We ran r²SCAN+rVV10 on rhombohedral PbSnSe2 in No. 166 (remark: without spin-orbit coupling) and found that its computed band-gap energy is 0.00 eV. When tetragonal SrSeO4 in No. 88 is calculated with r2SCAN, the magnetic moment is 0.00 μB/atom. We ran r2SCAN on Fe3Ni13 in P-6m2 and found that its V/N is 10.8 Å3/atom. We ran r2SCAN on tetragonal Zr5AlPb2 in No. 140 (remark: the magnetic order is undecided) and found that its magnetic moment is 0.09 μB/atom. We ran PBE0 on scheelite-type DyNbO4 and found that its V/N is 12.3 Å3/atom. When rhombohedral CuGeAsSe in No. 160 is calculated with r²SCAN+rVV10, the computed band-gap energy is 0.00 eV. When monoclinic LiBi4Nb3O14 in No. 15 is calculated with evGW0, the computed band-gap energy is 4.39 eV. Experimentally, it has a band gap of 3.0 eV. We ran BSE on r²SCAN on monoclinic Ba2NdAlO5 in No. 4 and found that its X-ray linear dichroism (XLD) at the oxygen K edge is 1.78 Mb and its redshift of the first oxygen K-edge peak from the conduction band onset by the Bethe-Salpeter equation is 0.4 eV. We ran phonons alone in r²SCAN, at 300 K on Ca2Tb3Te6 in C2/m and found that its electron mean free path λ at room temperature (r2SCAN) is 10.9 nm. When Tc2Fe3Si in I41/amd is calculated with r2SCAN, the formation energy from the elements is -0.09 eV atom⁻¹. When monoclinic Cu6ZnAl3 in No. 11 is calculated with r2SCAN, the modulus of rigidity is 60 GPa and the tensile modulus is 157 GPa. When orthorhombic Ti3Mn in No. 71 is calculated with r²SCAN+DMFT at 600 K with a fixed double counting, the relative resistivity variation (assumed scattering rate 1/τ → 0.1/τ) is 88 %. When monoclinic BaGa2As2 in No. 14 is calculated with r²SCAN+rVV10, the computed band-gap energy is 1.48 eV. When trigonal Ta4FeGa in No. 156 is calculated with r2SCAN, the largest atom-resolved magnetic moment is 2.23 Bohr magnetons, the μ_0M is 0.00 T, the absolute DOS spin polarization at E_F is 0.00 % and the energy by which FM order is favored over the best competing order is -22 meV per magnetic atom. When orthorhombic IrCuB in No. 43 is calculated with r2SCAN, the ρ is 12.62 g/cm³, the signed distance to the hull of all other phases (positive above) is -40 meV per atom, the E_coh is 5.95 eV atom⁻¹ and the density of states at the Fermi level is 0.159 per eV per atom. When chalcopyrite CuInTe2 is calculated with r²SCAN+rVV10, the κ_ph,a (300 K, r2SCAN BTE) is 8.18 W/m·K, the κ_L along b at room temperature (r2SCAN, phonon BTE) is 8.18 W/m·K, the κ_L along c at room temperature (r2SCAN-BTE) is 8.02 W/m·K, the MFP below which phonons contribute 50% of κ_lat at room temperature (r²SCAN, BTE) is 141.4 nm, the isotopically pure average lattice thermal conductivity at room temperature (r2SCAN, BTE) is 8.23 W/m·K and the relative weight of four-phonon processes in the scattering of heat-conducting phonons at room temperature (r2SCAN Boltzmann transport) is 18.5 %. As measured, CuInTe2 (I-42d) has a thermal conductivity of 6.12 W/(m K) (polycrystal, 295 K, laser flash) and a thermal conductivity of 4.9 W/(m K) (chalcopyrite, 300 K).